ZnSiN2 in R3m, rhombohedral was studied in PBEsol0, where its calculated Eg (direct) equals 2.676 eV. Within PET-MAD-S 1.6 (machine-learned potential), GaAuK2Cl6 in Fm-3m, cubic is found to have a V/N of 25.8 Å3/atom. SnSi2O6 in C222, orthorhombic (under uniaxial strain of +3% in the [010] direction) was studied in PBE, where its V/N equals 16.6 Å3/atom. NiPdPt2Ge4 in Pm, monoclinic (uniaxial [001] strain of -4.5%, laterally clamped) was studied in PBEsol, where its DOS within ~0.2 eV of EF equals 0.248 states/eV per atom, its E(ε) − E(0) equals 23.49 meV per atom and its uniaxial normal stress (compression negative) equals -11.18 GPa. Within rev-vdW-DF2, SnPb3S4 in P4mm, tetragonal is found to have a crystallographic density Dx of 7.027 g/cm³, an average distance from each atom to its closest neighbor of 2.821 angstrom, a lattice constant a of 5.050 angstrom, a cell parameter along the c axis of 8.048 angstrom and a S-site bond length averaged over the 4 nearest neighbours of 2.834 angstrom. Within PET-OMAD-S (machine-learned potential), t-ZrO2 (under uniaxial strain of +0.8% in the [100] direction) is found to have an E(ε) − E(0) of 0.512 meV per atom and a uniaxial normal stress (compression negative) of 1.883 GPa. Within MACE-MPA-0 (machine-learned potential), Ca4CSeI2 in C2/m, monoclinic is found to have a V/N of 27.9 Å3/atom. t-HfO2 (under biaxial strain of -1% in the (001) plane) was studied in PBE, where its E(ε) − E(0) equals 4.210 meV per atom and its mean in-plane stress (negative in compression) equals -5.812 GPa. Within HSE06, a 2D slab of Sn2TiS3Se3 (+0.5% uniaxial strain along the shortest lattice vector) (remark: doubtful) is found to have a CBM depth below vacuum of 5.76 eV. CSi3 in P3m1 (-2.4% uniaxial strain along [0001]) was studied in PET-OMAD-S (machine-learned potential), where its E(ε) − E(0) equals 7.154 meV per atom and its uniaxial normal stress (compression negative) equals -6.553 GPa. Within PBE, ZnMgO2 in P-4m2, tetragonal (under biaxial strain of -0.8% in the (110) plane) is found to have a calculated Eg (direct) of 1.942 eV. In experiments on ZnMgO2 (alloy, P63mc), the band gap is 4.5 eV (film). CrAgS2 in R3m, rhombohedral (under uniaxial strain of +0.75% in the [1-100] direction) was studied in PBEsol (remark: doubtful), where its electron effective mass m* equals 0.68 m0. Within PBEsol, Pt4S4SeTe3 in R3m is found to have a ΔEf of -0.38 eV atom⁻¹. Within PBE, Nb3HfSi3Ge in Pm, monoclinic (uniaxial [010] strain of +1%, laterally clamped) is found to have a DOS within ~0.2 eV of EF of 0.580 states/eV per atom, an E(ε) − E(0) of 1.194 meV per atom and a uniaxial normal stress (compression negative) of 2.392 GPa. Within CHGNet 0.3.0 (machine-learned potential), Y4Sc2InGaN8 in Cm is found to have a V/N of 13.2 Å3/atom. Within optB88-vdW, fluorite-type CoSi2 in Fm-3m (remark: without LO-TO splitting) is found to have a top zone-centre optical mode of 321 cm⁻¹. Within MACE-MPA-0 (machine-learned potential), Zn4Cd3MgO8 in P3m1, trigonal is found to have a V/N of 14.0 Å3/atom. NbTaP2 in Imm2, orthorhombic was studied in PBE, where its lattice constant a equals 3.332 angstrom, its cell length b equals 3.347 angstrom, its cell parameter along the c axis equals 11.43 angstrom, its crystallographic density Dx equals 8.750 g/cm³, its average distance from each atom to its closest neighbor equals 2.537 angstrom and its minimum first-shell distance around P equals 2.536 angstrom. Ti4S5Se3 in P3m1, trigonal was studied in optB88-vdW (remark: doubtful: it includes the strain energy of another functional's geometry), where its ΔEf equals -1.26 eV atom⁻¹. Within PBEsol, Na2TiMoO6 in R3 (+3% biaxial strain in the (0001) plane) (remark: doubtful) is found to have an electron effective mass m* of 1.35 m0. WTi in Cmmm, orthorhombic (under biaxial strain of +1% in the (010) plane) was studied in EAM (force field), where its V/N equals 17.0 Å3/atom. Within PBE, VTa3Si4 in Pmm2 is found to have a calculated band-gap energy of 0.00 eV. Ca2ZrSnO6 in Pmm2 was studied in WC, where its electron effective mass m* equals 0.40 m0. AlBN2 in R3m (+1% biaxial strain in the (0001) plane) was studied in PBEsol, where its V/N equals 8.3 Å3/atom.